crystal; symmetry; system; functional; remark; result; experiment
ZnSiAs₂; I4̄2d; fixed SnSiAs₂ cell; DFT-r2SCAN; -; "mean NN distance 2.546 Å; ⟨dNN⟩ (Zn site, 4-fold coordination) 2.804 Å"; -
Fe₂Co₇Pt₃; Cm; -; HSE12s; -; "D(E) averaged from about 0.4 eV below to about 0.4 eV above EF 0.277 states/eV per atom; degree of spin polarisation around EF -26.97 %; largest on-site spin moment 3.577 μ_B"; -
Ca2Ta2O7; Fd-3m; -; SCAN; -; theoretical minimum direct band gap 2.687 eV; -
In6Al2P3As5; R3m; -; DFT-PBEsol; -; V/N 25.8 Å^3/atom; -
Hf₂MnIn; P4/mmm; -; PET-OMat-S (machine-learned potential); -; "Voigt–Reuss–Hill shear modulus 38.60 GPa; E_VRH 103.6 GPa; C11 215.1 GPa; C12 51.78 GPa; C13 94.41 GPa; C33 109.1 GPa"; -
Pd4CuIn; C2/m; -; DFT-r2SCAN; -; "a 8.895 Å; b 3.830 Å; c lattice constant 5.655 Å; crystallographic density Dx 10.99 g/cm3; mean NN distance 2.726 Å; β (conventional cell) 108.7 deg"; -
C₁₀H₆Cl₂N₂S₂; P1̄; under 1 GPa; DFT (LDA); doubtful; hole conductivity effective mass (directional harmonic mean) 6.438 m_e; -
Sc2Co2Al; Immm; -; PBEsol+SOC; -; theoretical E_gap 0.00 eV; -
Na₂SrBe₂F₈; R3̄m; -; PET-MAD-S 1.6 (machine-learned potential); -; V/N 11.4 Å^3/atom; -
Rh₂NiAl₄; R3̄m; under biaxial strain of -4.5% in the (0001) plane, other dimensions fixed; SevenNet-l3i5 (machine-learned potential); -; "energy relative to the unstrained structure 75.40 meV per atom; average in-plane stress (σxx + σyy)/2 (tensile > 0) -21.60 GPa"; -
WPt₅; P4/mmm; under 4 GPa; DFT-PBEsol; -; theoretical E_gap 0.00 eV; -
ε-Fe₃N; -; ++−− spin pattern; AM05; -; "largest on-site spin moment 1.744 μ_B; energy difference E − E(ferromagnetic start) 79.26 meV per Fe atom"; Fe3N (P6322): ordered moment 2 μB (powder, for Fe, SQUID magnetometry)
KAg₃HfTe₄; P4̄3m; -; DFT-HSE06; -; E_f -0.66 eV atom⁻¹; -
Zr₂PtSi₂; Immm; -; PET-OMat-S (machine-learned potential); without LO-TO splitting; maximum zone-center phonon frequency (no LO-TO splitting) 427 1/cm; -
Ta₂Ag₂C; R3̄m; -; DFT-r2SCAN; -; V/N 15.5 Å^3/atom; -
Fr₉Bi₂Sb; Immm; -; DFT-r2SCAN; -; V/N 54.4 Å^3/atom; -